In the lab, FeBO3 (R-3c) shows an ordered moment of 4.7 μB (for Fe, 77 K). When calcite-type FeBO3 in R-3c is calculated with DFT-PBE, the maximum atom-resolved spin moment is 3.885 μB. When CaMnTe2 in C2/m, #12 (-2.25% [010] uniaxial strain) is calculated with HSE03, the maximum atom-resolved spin moment is 4.476 μB. When Fe2Cd3Ge in Fd-3m is calculated with DFT-PBE, the maximum atom-resolved spin moment is 2.340 μB. When CuMnP2O7 in P21, #4 is calculated with PBE+U, the maximum atom-resolved spin moment is 4.600 μB. We ran DFT-PBE on FeNiO2 in P2/m, #10 and found that its maximum atom-resolved spin moment is 3.547 μB. When ScCr6AlGe5 in P-6m2, #187 is calculated with DFT-PBE, the maximum atom-resolved spin moment is 0.000 μB. In the lab, CuMnAs (tetragonal Cu2Sb type, P4/nmm) shows an ordered moment of 3.6 μB (film, for Mn, 300 K, neutron diffraction). We ran DFT (LDA) on tetragonal CuMnAs ((001) biaxial strain, ε = +3%) and found that its maximum atom-resolved spin moment is 3.320 μB. We ran DFT-r2SCAN on Ni2SO6 in P42/mnm and found that its maximum atom-resolved spin moment is 1.520 μB. When a 2D sheet of Mn2AsPS6 is calculated with DFT-HSE06, the maximum atom-resolved spin moment is 4.236 μB. When MnNiP2S6 in C2 is calculated with PBE0, the maximum atom-resolved spin moment is 4.354 μB. We ran PBE+U on Cs2InFeF6 in Fm-3m, #225 and found that its maximum atom-resolved spin moment is 4.390 μB. Experiment gives unstrained MnGeO3 (R-3) an ordered moment of 4.6 μB (for Mn, 4.2 K, time-of-flight neutron powder diffraction). We ran DFT-PBE on ilmenite-type manganese metagermanate ((0001) biaxial strain, ε = +1.6%) and found that its maximum atom-resolved spin moment is 4.772 μB. We ran DFT-r2SCAN on K2Mn4O7 in P-31m and found that its maximum atom-resolved spin moment is 4.290 μB. We ran rev-vdW-DF2+U on Ni3SO6 in R3 (+1.5% biaxial strain in the (0001) plane) (remark: not the ground state) and found that its maximum atom-resolved spin moment is 1.755 μB. We ran HSE03 on a 2D sheet of MnZnPCl (remark: not the ground state) and found that its maximum atom-resolved spin moment is 4.474 μB. We ran DFT-PBEsol on Eu3Sb5O12 in I-43m and found that its maximum atom-resolved spin moment is 6.008 μB. We ran DFT-r2SCAN on LiNi2O2F in P4/nmm, #129 and found that its maximum atom-resolved spin moment is 1.610 μB. We ran DFT-PBE on MoReTe4 in P-6m2, #187 (P = 3 GPa) (remark: doubtful) and found that its maximum atom-resolved spin moment is 0.448 μB. When Ba2MnFeO5 in Fmmm is calculated with PBE+U, the maximum atom-resolved spin moment is 4.120 μB. In experiments on unstrained MnS (α, Fm-3m), the ordered moment is 5 μB (for Mn, 4.2 K). When MnS in Cmc21 (-0.75% uniaxial strain along [100]) is calculated with DFT-PBEsol, the maximum atom-resolved spin moment is 3.769 μB, the elastic strain energy is 0.240 meV atom⁻¹ and the uniaxial stress (tension positive) is -0.432 GPa. When CdCoF4 in Cmmm, #65 (FM ordering) is calculated with DFT-PBEsol, the maximum atom-resolved spin moment is 2.538 μB. Measurements on Ca2CrSbO6 (P21/c) find an ordered moment of 2.6 μB (for Cr, low-temperature neutron powder diffraction). We ran PBE+U on Ca2CrSbO6 in P21/m and found that its maximum atom-resolved spin moment is 2.900 μB. We ran revTPSS on AlBiFe2O6 in R3, #146 (in the ScBiFe2O6 lattice) and found that its maximum atom-resolved spin moment is 3.835 μB. We ran PBEsol+U on CaMnF4 in I4/mcm, #140 (biaxially strained by +2.4% in the (001) plane, cell otherwise fixed) and found that its maximum atom-resolved spin moment is 4.744 μB.